{"compound": "chalcopyrite ZnSiP2", "space_group": "I-42d", "method": "PBE+D3", "lattice parameter along the a axis [angstrom]": 5.353, "c lattice constant [angstrom]": 10.416, "measured": "a = 5.399, c = 10.45 Å (chalcopyrite, single crystal X-ray diffraction)"}
{"compound": "monoclinic molybdenum oxide dichloride", "space_group": "C2/m", "method": "r2SCAN+D3", "mean atomic volume [A^3/atom]": 19.1}
{"compound": "Tl6SeI4", "space_group": "P4/mnc", "method": "LAK", "mean atomic volume [A^3/atom]": 42.4, "measured": "volume = 37.04 Å³/atom (diffraction)"}
{"compound": "orthorhombic Bi6Cu3S10I", "space_group": "Pnma", "method": "PBE0", "formation energy [eV per atom]": -0.36}
{"compound": "MgTe2O5", "space_group": "Pbcn", "method": "r²SCAN", "ε∞": 4.15}
{"compound": "CuAl2-type dimanganese boride", "method": "vdW-DF3-opt2", "local spin moment on Mn [μ_B]": 0.82, "local spin moment on B [μ_B]": 0.00}
{"compound": "B2 TiOs", "space_group": "Pm-3m", "method": "optB86b-vdW", "mean atomic volume [A^3/atom]": 14.6, "measured": "volume = 14.61 Å³/atom (diffraction)"}
{"compound": "pyrochlore yttrium dititanate", "space_group": "Fd-3m", "method": "GGA-PBEsol", "mean atomic volume [A^3/atom]": 11.5, "measured": "volume = 11.70 Å³/atom (293 K, diffraction)"}
{"compound": "orthorhombic PbFeO(BO3)", "space_group": "Pnma", "method": "r2SCAN0", "mean atomic volume [A^3/atom]": 12.5, "measured": "volume = 12.43 Å³/atom (diffraction)"}
{"compound": "1T-germanium(II) iodide", "method": "GGA-PBEsol", "calculated Eg [eV]": 1.83, "measured": "band gap = 2.59 eV (optical measurement)"}
{"compound": "orthorhombic BaV2O6·H2O", "space_group": "P2_12_12_1", "method": "r2SCAN, Reuss's bound, as under hydrostatic pressure", "bulk modulus B [GPa]": 30}
{"compound": "orthorhombic caesium tetrachlorocuprate", "space_group": "Pnma", "method": "HSE", "calculated Eg [eV]": 2.70}